First-principles data

| compound | space group | system | theory | remark | E_vac − E_F [eV] | measured |
|---|---|---|---|---|---|---|
| HfZrTaSe6 | - | neutral Se vacancy (next to 2 Hf and 1 Ta) in a sheet, 27-atom host supercell | r2SCAN | - | 4.94 | - |
| Ta2C | - | thin film exposing the (11-20) face, t ≈ 8 Å, outermost Ta atoms replaced with Hf | r2SCAN | - | 3.19 | - |
| MgSiN2 | R-3m | (10-10)-oriented surface, 4.9-Å-thick slab | PBEsol | - | 2.88 | - |
| Cu2Al5 | P-1 | (010)-oriented surface, 5.7-Å-thick slab | LDA | - | 4.35 | - |
| AuCuSn2 | P-3m1 | (10-10)-oriented surface, 7.3-Å-thick slab | RPBE | - | 3.93 | - |
| WMoS3Se | - | Sc dopant on a Mo site in a sheet, Sc doping level: 16.7% | SCAN | doubtful | 5.92 | - |
| Al2InGaTe3Se | Immm | (010)-oriented surface, 14.6-Å-thick slab | PBEsol | - | 4.12 | - |
| TiRuO4 | Cmmm | (010)-oriented surface, 9.9-Å-thick slab | PBEsol | doubtful | 5.56 | - |
| Be3Mn | Pm-3m | (111)-oriented surface, 5.6-Å-thick slab | PBEsol | - | 5.16 | - |
| PtNiAl2 | I4/mmm | (100)-oriented surface, 8.3-Å-thick slab | r2SCAN | - | 4.79 | - |
| RuPd2NiGe2 | P4/nmm | (100)-oriented surface, 7.3-Å-thick slab | PBE | - | 4.40 | - |
| Hf2TiCN2 | P-3m1 | (10-10)-oriented surface, 11.0-Å-thick slab | PBE | - | 3.64 | - |
| L12 Pt3Mn | Pm-3m | (111)-oriented surface, 4.5-Å-thick slab | r2SCAN | - | 5.10 | - |
| Li3Ga2 | R-3m | (0001)-oriented surface, 9.2-Å-thick slab | PBEsol | - | 4.23 | - |
| Sc3InN4 | R-3m | (11-20)-oriented surface, 4.8-Å-thick slab | r2SCAN | - | 3.58 | - |
| AuIn2 | P4/nmm | (100) surface, 3.5 Å film | PBEsol | - | 3.98 | - |
| BP | - | Ge dopant on a B site in a sheet, 1 of 16 replaced | PBE | doubtful | 4.97 | - |
| HfNbCN | R3m | (11-20)-oriented surface, 6.3-Å-thick slab | r2SCAN | - | 3.51 | - |
| CrB-type YSi | Cmcm | (100)-oriented surface, 8.6-Å-thick slab | PBE | - | 3.69 | - |
| CuAu-type NaBi | - | (110)-oriented surface, 9.6-Å-thick slab | r2SCAN | - | 3.02 | - |
| MgHg2 | I4/mmm | (101)-oriented surface, 10.5-Å-thick slab | PBEsol | - | 4.22 | - |
| MnSe2 | - | thin film exposing the (001) face, approximately 9 Å thick | r2SCAN | not the ground state | 4.79 | - |
| FeGa | Pm-3m | (110)-oriented surface, 6.1-Å-thick slab | r2SCAN | - | 4.44 | - |
| Ni2CuSn | Ama2 | (100)-oriented surface, 4.2-Å-thick slab | PBE | - | 4.39 | - |
| eta-TiNi3 | P63/mmc | (0001) surface, 18.7 Å film | PBE | - | 4.95 | - |
| C11b WSi2 | - | (001)-oriented surface, 3.9-Å-thick slab | LDA | - | 4.64 | WSi2 (I4/mmm): work function 4.62 eV |
| TaW | Cmmm | (010) surface, 18.5 Å film | PBE | - | 4.77 | - |
| VIr3 | Pm-3m | (111) surface, 6.6 Å film | PBE | - | 5.12 | - |
| Mn2As | P4/nmm | (100)-oriented surface, 8.9-Å-thick slab | PBEsol | - | 4.11 | - |
| rutile MoO2 | P4_2/mnm | (100)-oriented surface, 4.6-Å-thick slab | PBEsol | - | 4.42 | MoO2 (monoclinic distorted rutile, P21/c): work function 5.15 eV (VLEED) |
| TaGe2 | - | (0001) film, about 9 Å thick | PBEsol | - | 4.40 | - |
| rock-salt HfN | - | (110)-oriented surface, 9.6-Å-thick slab | PW91 | - | 3.68 | HfN (Fm-3m): work function 3.7 eV |